NbNS in Immm
functional: PBEsol
lowest zone-center optical phonon frequency (negative if imaginary): 126.2 cm-1

Ge2Y2S5 in P-3m1, using the Ge2Bi2S5 cell parameters
functional: r2SCAN+rVV10
lowest zone-center optical phonon frequency (negative if imaginary): -94.66 cm-1

CaIrSn in P4/nmm, +1.5% biaxial strain parallel to (001)
functional: HSE06
theoretical energy gap: 0.00 eV

CsTiO6Br in P312
functional: LDA
remark: doubtful: it includes the strain energy of another functional's geometry
E_f: -1.50 eV atom⁻¹

Cr2TiNbHf2N6 in C2
functional: WC
remark: doubtful: it includes the strain energy of another functional's geometry
CrTiHfN3–CrNbHfN3 mixing energy (Imm2 endmembers as reference): 0.497 meV per atom

Cd4S2SeTe in I-4
functional: HSE06
theoretical energy gap: 1.64 eV

Pt3Au2 in R-3m, +4.5% shear, axes [11-20] and [0001]
functional: LDA
DOS within ~0.2 eV of EF: 1.008 states/eV per atom

La2MoWN6 in Pm
functional: SevenNet-l3i5 (machine-learned potential)
remark: doubtful: the cell and its end members may not have kept one structure
LaWN3–LaMoN3 mixing energy (Pmc21 endmembers as reference): -17.93 meV per atom

MgAgInAl in Cm
functional: MACE-MPA-0 (machine-learned potential)
elastic constant C44: 15.78 GPa
isotropic Poisson ratio (VRH): 0.350
polycrystalline longitudinal sound velocity: 3.732 km s⁻¹
polycrystalline transverse sound velocity: 1.793 km s⁻¹
Debye temperature from elastic constants: 215.2 K

rutile germanium oxide in P42/mnm, +1.5% shear, axes [001] and [100]
functional: rigid-ion Morse (force field)
lowest zone-center optical phonon frequency (negative if imaginary): 216.6 cm-1

zinc(II) sulfide in P42/mnm
functional: vdW-DF3-opt2
average volume per atom: 20.6 Å^3/atom
expt.: ZnS (10-layer polytype, P63mc): volume 19.76 Å³/atom (diffraction)

Ba2Cu2SSe2 in C2/m
functional: PBEsol
E_f: -1.24 eV atom⁻¹

Cs2NaIrCl6 in Fm-3m, uniaxially strained by +1.6% along [110]
functional: PBEsol
remark: without LO-TO splitting
top zone-centre optical mode: 334 cm-1

α-ditantalum carbide in P-3m1, +1.6% biaxial strain parallel to (11-20)
functional: PBEsol
average volume per atom: 13.9 Å^3/atom
expt.: unstrained Ta2C (P-3m1): volume 13.77 Å³/atom (293 K, diffraction)

δ-Sb2Te, uniaxially strained by +0.8% along [1-100]
functional: vdW-DF
DOS within ~0.2 eV of EF: 0.071 states/eV per atom
strain energy per atom: 0.496 meV per atom
uniaxial tensile stress (negative in compression): 0.339 GPa

Cu2SiS2Te in Imm2
functional: PBEsol
average volume per atom: 19.6 Å^3/atom

Sb2SnSe5 in P1, -2.4% biaxial strain in the (001) plane
functional: rVV10
remark: without LO-TO splitting
top zone-centre optical mode: 227 cm-1

BeCdSSe in P3m1
functional: PBEsol+D3(BJ)
theoretical minimum vertical band gap: 0.947 eV

magnesium telluride in R-3m, uniaxially strained by -3% along [11-20]
functional: r2SCAN+D3(BJ)
strain energy per atom: 3.577 meV per atom
uniaxial tensile stress (negative in compression): -1.178 GPa

TaW3Mo4 in Pmmm, using the TaV3Mo4 cell parameters
functional: PBEsol
remark: doubtful
DOS within ~0.2 eV of EF: 0.489 states/eV per atom

MnNbAl in P63/mmc
functional: SevenNet-l3i5 (machine-learned potential)
elastic constant C44: 37.40 GPa
isotropic Poisson ratio (VRH): 0.338
polycrystalline longitudinal sound velocity: 5.449 km s⁻¹
polycrystalline transverse sound velocity: 2.698 km s⁻¹
Debye temperature from elastic constants: 364.3 K

NbRh in P4/mmm, +1.2% shear strain between [100] and [001]
functional: vdW-DF-cx
theoretical energy gap: 0.00 eV
expt.: unstrained NbRh (L1_0, P4/mmm): band gap 0 eV (a metal, no gap)

Hg2SiGeP4 in I-4
functional: WC
theoretical energy gap: 0.60 eV

Nb4Rh in I4/m
functional: SOGGA11
average volume per atom: 16.9 Å^3/atom